Computed values

Q: What does hybrid DFT (HSE06) give for monoclinic LuNaRb2F6 (P2_1/c)?
A: The computed VBM–CBM gap is 8.46 eV.

Task: estimate the DFT (r2SCAN) result for NiCrSbO6 (P42nm).
Answer: computed VBM–CBM gap 0.00 eV

Task: estimate the DD-r2SCANH with spin-orbit coupling result for LiSbS2 (C2/c).
Answer: computed VBM–CBM gap 1.00 eV

Task: estimate the hybrid DFT (HSE06) result for rhombohedral ScCdKTe3 (R3m).
Answer: computed VBM–CBM gap 1.73 eV

Task: estimate the r2SCAN+U+rVV10 result for orthorhombic CrRa4O5 (Cmcm).
Answer: computed VBM–CBM gap 1.71 eV

Task: estimate the r2SCAN+rVV10 result for monoclinic BePO3F (P2_1).
Answer: computed VBM–CBM gap 7.16 eV

Q: What does DFT-PBE give for rhombohedral MnRbCl4 (R-3)?
A: The computed VBM–CBM gap is 1.59 eV.

Task: estimate the hybrid DFT (HSE06) result for orthorhombic LiRbGe2S5 (P222_1).
Answer: computed VBM–CBM gap 3.10 eV

Task: estimate the hybrid DFT (HSE06) result for triclinic TlSbSe2 (P-1).
Answer: computed VBM–CBM gap 1.34 eV
Experiment gives TlSbSe2 (monoclinic, P21) a band gap of 0.82 eV (single crystal).

Q: What does DFT-PBE give for Fe2P-type NiCoP?
A: The computed VBM–CBM gap is 0.00 eV.

Task: estimate the r2SCAN+rVV10 result for monoclinic MnTl2Se2 (C2/m).
Answer: computed VBM–CBM gap 1.00 eV

Q: What does hybrid DFT (HSE06) give for Lu3InO6 (P21/c)?
A: The computed VBM–CBM gap is 5.17 eV.

Q: What does DFT (r2SCAN) give for orthorhombic Rh2LaSi (Cmcm)?
A: The computed VBM–CBM gap is 0.00 eV.

Q: What does hybrid DFT (HSE06) give for orthorhombic Ir3GaSe5 (Pmn2_1)?
A: The computed VBM–CBM gap is 0.78 eV.

Task: estimate the DFT (r2SCAN) result for hexagonal TiOF2 (P-6m2).
Answer: computed VBM–CBM gap 3.24 eV
Measurements on TiOF2 (cubic, Pm-3m) find a band gap of 2.97 eV (powder, UV-Vis diffuse reflectance).

Task: estimate the DFT (r2SCAN) result for layered hexagonal MoMgN2.
Answer: computed VBM–CBM gap 0.85 eV